DFT results

| Formula | Space group | Case | Functional | Remark | Result | lab value |
|---|---|---|---|---|---|---|
| cubic Li2BeSi | #216 | - | DFT (PBEsol) | - | electron band mass 0.43 m0 | - |
| Cd3Mg3S2Te4 | P3m1 | - | PET-OMat-S (machine-learned potential) | without LO-TO splitting | highest phonon wavenumber at q = 0 (without LO–TO splitting) 356 cm-1 | - |
| monoclinic Ag2ZnGa2S5 | #8 | - | evGW0@r²SCAN | - | calculated band gap E_g 1.88 eV | - |
| tetragonal HfZrN2O | #107 | - | DFT (PBEsol) | - | lowest zone-center optical phonon frequency (negative if imaginary) 168.0 cm-1 | - |
| orthorhombic Y3Co3Sn | #63 | - | DFT (PBEsol) | - | unit-cell parameter a 4.179 Å; b 9.941 Å; unit cell dimension c 12.91 Å; ρ 6.960 g cm⁻³; ⟨d_NN⟩ 2.562 Å | - |
| trigonal SrRu2O6 | #162 | - | DFT (PBEsol) | - | calculated band gap E_g 0.00 eV | band gap = 0.4 eV (single crystal, 10 K, Ru L3 RIXS) |
| monoclinic MgZn2Cl6 | #12 | -0.75% biaxial strain in the (001) plane | rVV10 | - | electron band mass 0.40 m0 | - |
| monoclinic Zn2LaAuTe4 | #10 | at 1 GPa | r2SCAN meta-GGA | doubtful: the cell's symmetry or starting geometry may have kept it from a lower structure | unit-cell parameter a 7.105 Å; b 4.345 Å; unit cell dimension c 7.391 Å; ρ 7.442 g cm⁻³; ⟨d_NN⟩ 2.754 Å; shortest Zn–X distance (X in the first shell) 2.611 Å | - |
| Li3Ge | Fm-3m | - | DFT (PBEsol) | - | unit-cell parameter a 6.159 Å; ρ 2.657 g cm⁻³; ⟨d_NN⟩ 2.667 Å | - |
| orthorhombic LaSc3O6 | #44 | +0.5% biaxial strain in the (010) plane | mBJ | - | harmonic average of the effective mass of holes over crystal directions 1.394 m0 | - |
| Ge3SbO4F3 | R3 | - | optPBE-vdW | - | cell volume per atom 17.0 Å³ per atom | - |
| δ′-NbN | P63/mmc | - | HSE06 hybrid DFT | - | density of states within about 0.2 eV of the Fermi energy 0.137 states/eV per atom | - |
| Co2NiCu | P21/m | +1.5% uniaxial strain along [100] | HSE06 hybrid DFT | - | calculated band gap E_g 0.00 eV | - |
| tetragonal SrWO4 | #141 | on the lattice of BaWO4 | r2SCAN meta-GGA | - | Hill shear modulus 17.18 GPa; Young's modulus (Voigt–Reuss–Hill average) 43.07 GPa; elastic stiffness constant C11 53.99 GPa; elastic stiffness constant C12 4.47 GPa; elastic stiffness constant C13 19.45 GPa | - |
| monoclinic XeC2O4F2 | #12 | - | HSE06+D3(BJ) | - | calculated band gap E_g 4.86 eV | - |
| monoclinic Nb2MnTe4 | #12 | spins parallel | r2SCAN meta-GGA | - | cell volume per atom 25.0 Å³ per atom | - |
| BaNbS3 | Pm-3m | +1% biaxial strain in the (001) plane | r2SCAN meta-GGA | - | cell volume per atom 23.5 Å³ per atom | - |
| orthorhombic Hf3NbCN2 | #44 | -1% uniaxial strain along [001] | r2SCAN meta-GGA | - | calculated band gap E_g 0.00 eV | - |
| orthorhombic CoPt2AgAl4 | #47 | - | DFT (PBEsol) | - | net magnetization 0.09 μB/atom | - |
| Co3Ni4 | R3 | +1.5% shear strain between [1-100] and [0001] | PBEsol+DMFT | - | highest long-lived on-site d-electron moment in the paramagnetic (PM) phase 0.987 μB; max. d-shell μ_inst 1.665 μB; quasiparticle mass renormalisation 2.380 | - |
| LiGaGeO4 | I-4 | - | PBEsol+D3 | doubtful | harmonic average of the effective mass of holes over crystal directions 4.171 m0 | - |
| tetragonal HfPdMn | #107 | - | PBEsol+SOC | - | density of states within about 0.4 eV of the Fermi energy 0.652 states/eV per atom; largest on-site spin moment 3.139 μB; maximum absolute m_orb over all atomic sites 0.028 μB | - |
| orthorhombic CoPS | #31 | - | PET-OMat-S (machine-learned potential) | - | cell volume per atom 13.6 Å³ per atom | - |
| CaPS3 | R-3 | +3% uniaxial strain along [1-100] | r²SCAN+D3(BJ) | - | calculated band gap E_g 3.04 eV | - |